With DFT-r2SCAN, we obtain for PtSi3As2 [P1, triclinic] a gap slope with pressure of 14.0 meV/GPa, a theoretical gap slope with log volume of -1.64 eV, a theoretical least direct gap slope with log volume of -3.47 eV and a hydrostatic bulk modulus of 117 GPa. With r2SCAN+U, we obtain for K3CoN6O12 [Fm-3, cubic] a gap slope with pressure of -25.4 meV/GPa, a theoretical gap slope with log volume of 0.68 eV, a theoretical least direct gap slope with log volume of 0.73 eV and a hydrostatic bulk modulus of 26.8 GPa. Calculations on VNdO3 [P-1, triclinic] with r2SCAN+U (remark: 4f levels left out; 4f moments left out) yield a gap slope with pressure of -7.0 meV/GPa, a theoretical gap slope with log volume of 1.29 eV, a theoretical least direct gap slope with log volume of 1.26 eV, a log moment slope with log volume of 0.30 and a hydrostatic bulk modulus of 185 GPa. With DFT-r2SCAN, we obtain for lead metavanadate [Pnma, orthorhombic] a gap slope with pressure of -63.1 meV/GPa, a theoretical gap slope with log volume of 4.69 eV, a theoretical least direct gap slope with log volume of 5.22 eV and a hydrostatic bulk modulus of 74.4 GPa. In the lab, it shows a bulk modulus of 86.1 GPa (synchrotron powder X-ray diffraction under pressure in neon). With r2SCAN+rVV10, we obtain for MnCuYTe3 [Cmcm, orthorhombic] a gap slope with pressure of -33.9 meV/GPa, a theoretical gap slope with log volume of 0.73 eV, a theoretical least direct gap slope with log volume of 0.74 eV, a log moment slope with log volume of 0.06 and a hydrostatic bulk modulus of 21.6 GPa. With r2SCAN+U, we obtain for cobalt pyrovanadate [C2/m, monoclinic] a gap slope with pressure of -26.9 meV/GPa, a theoretical gap slope with log volume of 3.06 eV, a theoretical least direct gap slope with log volume of 3.38 eV, a log moment slope with log volume of 0.05 and a hydrostatic bulk modulus of 114 GPa. Calculations on Sn4SrSe5 [Immm, orthorhombic] with r2SCAN+rVV10 yield a gap slope with pressure of -64.3 meV/GPa, a theoretical gap slope with log volume of 3.42 eV, a theoretical least direct gap slope with log volume of 2.68 eV and a hydrostatic bulk modulus of 53.1 GPa. With r2SCAN+rVV10, we obtain for NaRbS [P4/nmm, tetragonal] a gap slope with pressure of 154 meV/GPa, a theoretical gap slope with log volume of -4.05 eV, a theoretical least direct gap slope with log volume of -4.37 eV and a hydrostatic bulk modulus of 26.3 GPa. Calculations on W2ZnLa2Ba2O12 [R-3, rhombohedral] with DFT-r2SCAN yield a gap slope with pressure of -1.6 meV/GPa, a theoretical gap slope with log volume of 0.18 eV, a theoretical least direct gap slope with log volume of 0.21 eV and a hydrostatic bulk modulus of 112 GPa. Calculations on SrZnS2O8 [R-3, rhombohedral] with DFT-r2SCAN yield a gap slope with pressure of 76.6 meV/GPa, a theoretical gap slope with log volume of -5.06 eV, a theoretical least direct gap slope with log volume of -5.76 eV and a hydrostatic bulk modulus of 66.1 GPa. With DFT-r2SCAN, we obtain for AlSr2SbS5 [Cmc21, orthorhombic] a gap slope with pressure of -23.0 meV/GPa, a theoretical gap slope with log volume of 1.10 eV, a theoretical least direct gap slope with log volume of 0.79 eV and a hydrostatic bulk modulus of 47.7 GPa. With DFT-r2SCAN, we obtain for SrGa2O7B2 [R32, rhombohedral] a gap slope with pressure of 38.8 meV/GPa, a theoretical gap slope with log volume of -3.82 eV, a theoretical least direct gap slope with log volume of -3.95 eV and a hydrostatic bulk modulus of 98.3 GPa.